Simulation summary

As measured, unstrained HfGeO4 (I41/a) has a volume of 10.34 Å³/atom (diffraction). Calculations on HfGeO4 [P-421m] (+2.4% biaxial strain in the (001) plane) with DFT (PBEsol) yield a cell volume per atom of 11.2 Å³ per atom.
With DFT (PBEsol), we obtain for Mn6ZnGeC2 [#123] a cell volume per atom of 10.7 Å³ per atom.
Calculations on W3HfS8 [#187] with GFN1-xTB (tight binding) yield a cell volume per atom of 18.1 Å³ per atom.
With PBE+D3(BJ), we obtain for CaMgAsI [#25] (+2% equibiaxial strain in (001)) a cell volume per atom of 36.3 Å³ per atom.
Calculations on In6GeS [P-6m2] (at 2 GPa) with DFT (PBEsol) yield a cell volume per atom of 27.8 Å³ per atom.
With MACE-MPA-0 (machine-learned potential), we obtain for HfNb3O8 [#166] a cell volume per atom of 10.8 Å³ per atom.
Calculations on KScHf2O6 [#38] (at 8 GPa) with DFT (PBEsol) yield a cell volume per atom of 12.9 Å³ per atom.
In experiments on Sr2Si (Pnma), the volume is 33.35 Å³/atom (diffraction). With SevenNet-0+D3(BJ) (machine-learned potential), we obtain for cubic Sr2Si [Fm-3m] a cell volume per atom of 35.4 Å³ per atom.
With DFT (PBEsol), we obtain for NbAl12 [#204] a cell volume per atom of 17.0 Å³ per atom.
Measurements on unstrained Mg (P63/mmc) find a volume of 23.79 Å³/atom (diffraction). Calculations on hcp Mg [#194] (-2.4% equibiaxial strain in (11-20)) with PBE+D3 yield a cell volume per atom of 21.4 Å³ per atom.
With DFT (PBE), we obtain for ordered Cd0.5Zn0.5Te [#156] (-0.8% equibiaxial strain in (0001)) a cell volume per atom of 32.7 Å³ per atom.
With PBE+D3(BJ), we obtain for ZrSSe [#156] a cell volume per atom of 23.1 Å³ per atom.
Calculations on ordered Mo0.5W0.5Se2 [#164] (-1.2% uniaxial strain parallel to [11-20]) with GFN1-xTB (tight binding) yield a cell volume per atom of 19.2 Å³ per atom.
Calculations on FeCo2B [#62] with DFT (PBE) yield a cell volume per atom of 9.5 Å³ per atom.
Calculations on LaLuAl2O6 [#44] with MACE-MPA-0 (machine-learned potential) yield a cell volume per atom of 10.7 Å³ per atom.
Calculations on TaVS5 [P2/m] with DFT (PBEsol) yield a cell volume per atom of 19.6 Å³ per atom.
Calculations on NbCoCu [#74] (+1.6% equibiaxial strain in (001)) with DFT (PBEsol) yield a cell volume per atom of 12.9 Å³ per atom.
With rSCAN, we obtain for ZnSnN2 [#156] a cell volume per atom of 13.6 Å³ per atom.
Calculations on RhNiAl2 [#123] (+1.2% uniaxial strain parallel to [001]) with DFT (PBE) yield a cell volume per atom of 12.9 Å³ per atom.
Calculations on half-Heusler LiInGe [#216] with DFT (LDA) yield a cell volume per atom of 20.2 Å³ per atom.
With PET-OMAD-S (machine-learned potential), we obtain for VHfTaC3 [#156] (+1% equibiaxial strain in (0001)) a cell volume per atom of 10.7 Å³ per atom.
With SevenNet-0 (machine-learned potential), we obtain for SnGe3O8 [C2/m] (+1% biaxial strain in the (001) plane) a cell volume per atom of 10.5 Å³ per atom.
Calculations on ordered SnSe0.25Te0.75 [#123] (-4.5% equibiaxial strain in (001)) with DFT (r2SCAN) yield a cell volume per atom of 28.4 Å³ per atom.
With PET-OMAD-S (machine-learned potential), we obtain for InGa2PBi2 [#119] (+1.5% equibiaxial strain in (001)) a cell volume per atom of 29.5 Å³ per atom.
Calculations on YSc2Ga3N6 [P3m1] (at 3 GPa) with DFT (PBEsol) yield a cell volume per atom of 10.7 Å³ per atom.
Calculations on Al3PAs2 [#156] with DFT (PBE) yield a cell volume per atom of 22.7 Å³ per atom.
Measurements on Ti (P63/mmc) find a volume of 17.66 Å³/atom (diffraction). Calculations on alpha-Ti [#194] with DFT (PBEsol) yield a cell volume per atom of 16.7 Å³ per atom.
Calculations on PbSi5C4Ge2 [#25] with GFN1-xTB (tight binding) yield a cell volume per atom of 15.3 Å³ per atom.
With PET-OMAD-S (machine-learned potential), we obtain for Sr2AsH [P4/mmm] (-1% biaxial strain in the (001) plane) a cell volume per atom of 25.0 Å³ per atom.
As measured, unstrained Si3N4 (P63/m) has a volume of 10.40 Å³/atom (295 K, diffraction). With PET-OMAD-S+D3(BJ) (machine-learned potential), we obtain for willemite-II Si3N4 (+2% equibiaxial strain in (001)) a cell volume per atom of 9.6 Å³ per atom.
Calculations on ordered GaP0.5As0.25Sb0.25 [#38] (-3% uniaxial strain parallel to [100]) with DFT (r2SCAN) yield a cell volume per atom of 22.5 Å³ per atom.
Calculations on CaGd2Au7Si4 [#58] with PBE+U yield a cell volume per atom of 19.4 Å³ per atom.